First-principles data

When TaNbAs2 (tantalum niobium arsenide) (Imm2, No. 44) is calculated with optB88-vdW, the bulk modulus is 167 GPa.
When half-Heusler LuNiBi (F-43m, No. 216) (-1.5% isotropic strain within the (001) plane) is calculated with MACE-MPA-0+D3(BJ) (machine-learned potential), the volume is 20.7 Å³/atom.
In the lab, unstrained BaTiO3 (Pm-3m) shows a band gap of 3.41 eV (thermal gap from high-temperature equilibrium conductivity (above 600 C), conductivity minimum vs PO2). When cubic BTO (Pm-3m, No. 221) (-1.5% isotropic strain within the (110) plane) is calculated with PBE, the calculated smallest direct gap is 1.860 eV.
We ran MACE-MPA-0 (machine-learned potential) on MnCoTi2O6 (manganese cobalt titanium oxide) (R3, No. 146) (remark: not the ground state) and found that its shear modulus (Hill average) is 41.15 GPa, its Young's modulus (Hill average) is 112.9 GPa, its elastic constant C11 is 250.7 GPa, its elastic constant C12 is 138.3 GPa, its elastic constant C13 is 96.59 GPa and its elastic constant C33 is 186.3 GPa.
We ran MS2 on the W-Mo compound WMo (R-3m, No. 166) and found that its density of states within about 0.2 eV of the Fermi level is 0.751 states/eV per atom and its mean Fermi velocity is 6.802 10⁵ m/s.
When titanium monosilicide (Cmmm, No. 65) (+1.2% isotropic strain within the (100) plane) is calculated with PBEsol, the lowest optical phonon at the zone centre (negative if imaginary) is 123.4 cm⁻¹.
We ran PBE on Al4Sb3As (Amm2, No. 38) (-0.8% isotropic strain within the (001) plane) and found that its longest distance from Al to its first shell of neighbours is 2.702 Å and its strain normal to the (001) plane is 0.746 %.
We ran PBEsol on Mg2Pt3O8 (magnesium platinum oxide) (P6_3mc, No. 186) and found that its lowest optical phonon at the zone centre (negative if imaginary) is 63.07 cm⁻¹.
We ran MACE-MPA-0+D3(BJ) (machine-learned potential) on Mg2BrCl3 (Cm, No. 8) and found that its volume is 23.3 Å³/atom.
We ran PBE on beta-tin silicon (I4_1/amd, No. 141) (ε_[110] = +3%, uniaxial) and found that its lowest optical phonon at the zone centre (negative if imaginary) is 132.2 cm⁻¹.
We ran r2SCAN on CoPt2NiSi2 (R3m) (at 20 GPa) and found that its volume is 12.6 Å³/atom.
We ran PBEsol on the Mo-Ru compound MoRu (Amm2, No. 38) and found that its formation energy is 0.17 eV/atom.
When Sr2TiMnO6 (strontium titanium manganese oxide) (P4/mmm, No. 123) (ε_[100] = +2%, uniaxial) is calculated with PET-OMat-S (machine-learned potential) (remark: not the ground state), the energy relative to the unstrained cell is 3.191 meV/atom and the uniaxial stress, positive in tension is 4.144 GPa.
We ran PET-OMat-S (machine-learned potential) on bismuth chromite (R32, No. 155) (ε_[0001] = -1%, uniaxial) and found that its lowest optical phonon at the zone centre (negative if imaginary) is 105.0 cm⁻¹.
When CsPt2Se3 (R-3m) (at 2 GPa) is calculated with PBE, the volume is 27.8 Å³/atom.
Measurements on TlCl (Pm-3m) find an electronic permittivity of 4.76 (293 K) and a refractive index of 2.2 (at 750 nm). When TlI-type thallium(I) chloride (Cmcm, No. 63) is calculated with PBE, the lowest optical phonon at the zone centre (negative if imaginary) is 20.85 cm⁻¹, the mean electronic relative permittivity is 4.316 and the long-wavelength refractive index (mean over directions) is 2.077.
We ran PBEsol on B2 RuTa (Pm-3m, No. 221) and found that its density of states within about 0.2 eV of the Fermi level is 1.493 states/eV per atom and its mean Fermi velocity is 3.483 10⁵ m/s.
When HfMnPb2Si2 (hafnium manganese lead silicide) (C2/m, No. 12) (at the lattice parameters of NbMnPb2Si2) is calculated with PBE, the magnetic moment is 0.55 μB/atom.
We ran PET-OMat-S (machine-learned potential) on Mg4CdNiO6 (magnesium cadmium nickel oxide) (P2/m, No. 10) and found that its lowest optical phonon at the zone centre (negative if imaginary) is 125.8 cm⁻¹.
We ran LDA on In2GaP2Sb (P3m1, No. 156) and found that its density of states within about 0.2 eV of the Fermi level is 0.085 states/eV per atom.
When lutetium monosulfide (Fm-3m, No. 225) (at the lattice parameters of YS) is calculated with SevenNet-l3i5 (machine-learned potential), the bulk modulus is 68 GPa.
Experiment gives SrZnO2 (Pnma) at ambient pressure a volume of 13.90 Å³/atom (diffraction). We ran rigid-ion Morse (force field) on strontium zinc oxide (P3m1, No. 156) (at 0.5 GPa) (remark: doubtful: it relaxed to a cell whose proportions differ from the given one's by over 8%) and found that its volume is 16.5 Å³/atom.
Measurements on MoTe2 (P63/mmc) find a smallest direct gap of 1.06 eV (roughly, as the A exciton's energy, at an unstated temperature, by spectroscopic ellipsometry, on exfoliated multilayer flakes). We ran r²SCAN+rVV10 on 3R-molybdenum ditelluride and found that its calculated smallest direct gap is 1.151 eV.
We ran r²SCAN+rVV10 on ZrSn3S7Se (P3m1, No. 156) and found that its calculated band gap is 0.65 eV.
Measurements on unstrained HfO2 (P21/c) find a volume of 11.53 Å³/atom (diffraction). When monoclinic hafnia (-1.5% isotropic strain within the (001) plane) is calculated with r2SCAN, the volume is 11.2 Å³/atom.
When ZnNi3O4 (zinc nickel oxide) (R-3m, No. 166) ((0001)-plane biaxial strain: +2%, cell clamped out of plane) is calculated with PBEsol, the largest spin moment on one atom is 1.303 μB, the energy relative to the unstrained cell is 9.576 meV/atom and the mean in-plane stress, positive in tension is 8.605 GPa.
We ran PBE+U on the Eu-Pd-Ga compound Eu2PdGa10 (I4/mmm, No. 139) and found that its volume is 20.5 Å³/atom.
When Pb6SeTe5 (P-3m1, No. 164) (ε_[11-20] = -1%, uniaxial) is calculated with PBEsol, the energy relative to the unstrained cell is 0.494 meV/atom and the uniaxial stress, positive in tension is -0.487 GPa.
We ran PBE on Zr7C3N4 (C2/m, No. 12) (-0.8% isotropic strain within the (001) plane) and found that its lattice constant a is 14.22 Å, its lattice constant b is 3.260 Å, its lattice constant c is 8.069 Å, its density is 6.987 g/cm³, its mean distance to the nearest neighbour is 2.300 Å and its shortest distance from N to its first shell of neighbours is 2.303 Å.
We ran MACE-MPA-0 (machine-learned potential) on SnSi3C4 (P-43m, No. 215) (remark: without LO-TO splitting) and found that its highest zone-center phonon is 790 cm-1.
When BaAgAs (barium silver arsenide) (P6_3/mmc, No. 194) (+1.5% isotropic strain within the (10-10) plane) is calculated with HSEsol, the calculated smallest direct gap is 0.415 eV.
We ran PBEsol on the Ru-Ti-Al compound RuTiAl2 (Fm-3m, No. 225) and found that its density is 5.890 g/cm³, its mean distance to the nearest neighbour is 2.648 Å, its lattice constant a is 6.116 Å and its mean distance from the Ti site to its 8 nearest neighbours is 2.648 Å.